DFT results

1. tungsten triselenide (WSe3) (space group No. 129): PET-OMAD-S (machine-learned potential) (remark: without LO-TO splitting) maximum zone-center phonon frequency (no LO-TO splitting) 329 cm⁻¹
2. WMo2 (space group P-3m1), +3.6% biaxial strain in the (0001) plane: GGA-PBEsol (remark: without LO-TO splitting) maximum zone-center phonon frequency (no LO-TO splitting) 210 cm⁻¹
3. spinel magnesium indium oxide: LDA (remark: without LO-TO splitting) maximum zone-center phonon frequency (no LO-TO splitting) 588 cm⁻¹
4. MgGeSi2N4 (space group No. 82): PET-OMat-S (machine-learned potential) (remark: without LO-TO splitting) maximum zone-center phonon frequency (no LO-TO splitting) 870 cm⁻¹
5. SnHfGe2O8 (space group No. 35): MACE-MPA-0+D3(BJ) (machine-learned potential) (remark: without LO-TO splitting) maximum zone-center phonon frequency (no LO-TO splitting) 796 cm⁻¹
6. zinc oxide (ZnO): GGA-PBE (remark: without LO-TO splitting) maximum zone-center phonon frequency (no LO-TO splitting) 508 cm⁻¹ [lab value: highest zone-centre phonon 552 cm⁻¹ (the silent B1 mode, at 10 K, by inelastic neutron scattering, on a single crystal)]
7. NiCo2Mn3Ge6 (space group No. 65): PET-OMat-S (machine-learned potential) (remark: without LO-TO splitting) maximum zone-center phonon frequency (no LO-TO splitting) 358 cm⁻¹
8. rock salt magnesium sulfide, under an applied pressure of 2.5 GPa: PBEsol+D3(BJ)-ATM (remark: without LO-TO splitting) maximum zone-center phonon frequency (no LO-TO splitting) 284 cm⁻¹ [lab value: MgS (Fm-3m) at ambient pressure: highest zone-centre phonon 240 cm⁻¹ (infrared spectroscopy)]